Calculated properties

Compound, Symmetry, System, Theory, Remark, Result, measured
Ti2IrPtNi2Zn2, P-4m2, -, HSE06, -, calculated energy band gap 0.0 eV, -
BaNb6O16, Amm2, -, MACE-MPA-0 (machine-learned potential), -, formation energy -2.8 eV/atom, -
Na2CaBe2F8, R-3m, -, HSE06, -, formation energy -3.4 eV/atom, -
MgDy2S3, P-3m1, -, PET-OMat-S (machine-learned potential), -, lowest Γ-point phonon frequency excluding acoustic modes (imaginary reported as negative) 94.16 cm^-1, -
Hg5S2Se2Te, C2/m, -, PET-MAD-S 1.6 (machine-learned potential), -, volume per atom 24 Å³ per atom, -
Na2SrMnP2O8, P-3m1, -, PBEsol, -, formation energy -2.4 eV/atom, -
SrScPt2Ga2, P-3m1, -, optB88-vdW, -, volume per atom 21 Å³ per atom, -
C2Cl4N3P, Cmcm, under biaxial strain of +1% in the (001) plane, PET-MAD-S 1.6+D3(BJ) (machine-learned potential), -, volume per atom 20 Å³ per atom, -
NS2, Im-3, -, MACE-MPA-0+D3(BJ) (machine-learned potential), -, volume per atom 23 Å³ per atom, -
Ni6AgCu, C2/m, -, PBEsol, -, formation energy 0.1 eV/atom, -
ScMnFe2C, P4/mmm, -, PET-OMat-S (machine-learned potential), -, elastic stiffness constant C44 53.18 GPa; Poisson's ratio (Hill) 0.316; longitudinal wave speed c_L in a polycrystal 6.461 km/s; transverse sound velocity v_t of the polycrystalline aggregate 3.351 km/s; θ_D^el 495.3 K, -
CaZrSeO6, P312, -, GLLB-SC, -, electron effective mass 0.72 mₑ, -
Ba2ZnO3, P-3m1, -, LMBJ, -, calculated energy band gap 3.6 eV, -
Mn2NiIn3, P4/mmm, -, LAK, -, magnetic moment 1.2 μ_B/atom, -
Ag7AuGa2Sb, Cm, -, r2SCAN, -, volume per atom 18 Å³ per atom, -
CdHg4Te5, I-4, -, r2SCAN, -, a 10.39 Å; lattice parameter c 6.573 Å; ρ_calc 7.260 g/cm^3; mean distance to the closest neighbouring atom 2.844 Å, -
SrPtPb, P-6m2, -, r2SCAN, -, formation energy -0.7 eV/atom, -
Lu4Sc2RhO12, P1, -, HSE06, doubtful: it includes the strain energy of another functional's geometry, formation energy -3.0 eV/atom, -
Cu2BiInSe4, I-42m, -, WC, -, "calculated direct gap E_g,dir 0.835 eV", -
Hf6VSb2, P-62m, sheared by +1.8% between the [1-100] and [0001] axes, SCAN+rVV10, -, D(E) averaged from about 0.2 eV below to about 0.2 eV above E_F 0.758 states/eV per atom, -
BaPt2Sb2, I4/mmm, -, PBEsol, without LO-TO splitting, highest Γ-point phonon frequency 166 cm^-1, -
Cd3Sn4GeO8, Pm, at p = 3 GPa, rev-vdW-DF2, -, volume per atom 16 Å³ per atom, -
SrRu2O6, P-31m, -, r2SCAN, -, optical reflectivity at a wavelength of 589 nm 3.466 %; n at 589 nm 1.447; extinction coefficient κ (λ = 589 nm) 0.088; n at 193 nm 2.565; extinction coefficient κ (λ = 193 nm) 1.174, -
BaFePtO6, P-31c, nonmagnetic calculation, r2SCAN-L, -, volume per atom 14 Å³ per atom, -
Lu2WMo, P4mm, -, LDA, -, D(E) averaged from about 0.2 eV below to about 0.2 eV above E_F 0.821 states/eV per atom; mean magnitude of the group velocity on the Fermi surface 3.417 10⁵ m/s, -
TiMoGe, Pnma, -1% axial strain in the [010] direction, r2SCAN, -, longest Ge bond length in the first coordination shell 2.828 Å; average transverse strain 0.313 %, -
C2H8Cl2N4S2Zn, P-1, -, r2SCAN+D3(BJ), -, calculated energy band gap 4.1 eV, -
GaN4, C2/m, -, LDA, -, D(E) averaged from about 0.2 eV below to about 0.2 eV above E_F 0.307 states/eV per atom, -
NpN (neptunium mononitride), P6_3mc, -, PET-OMat-S (machine-learned potential), -, B_0 121 GPa, -
C4H6, C2/m, -0.75% biaxial strain in the (001) plane, SCC-DFTB+LJ (tight binding), doubtful, electron effective mass 3.71 mₑ, -
TiS (titanium monosulphide), P-6m2, -, PBEsol, -, a 3.222 Å; lattice parameter c 3.186 Å; ρ_calc 4.635 g/cm^3; mean distance to the closest neighbouring atom 2.449 Å, "a = 3.287, c = 3.21 Å (powder); TiS (P63/mmc): density 4.57 g/cm³ (x-ray)"
CuCo, Pmma, -, PBEsol, -, Poisson's ratio (Hill) 0.345; longitudinal wave speed c_L in a polycrystal 5.547 km/s; transverse sound velocity v_t of the polycrystalline aggregate 2.698 km/s; θ_D^el 406.9 K, -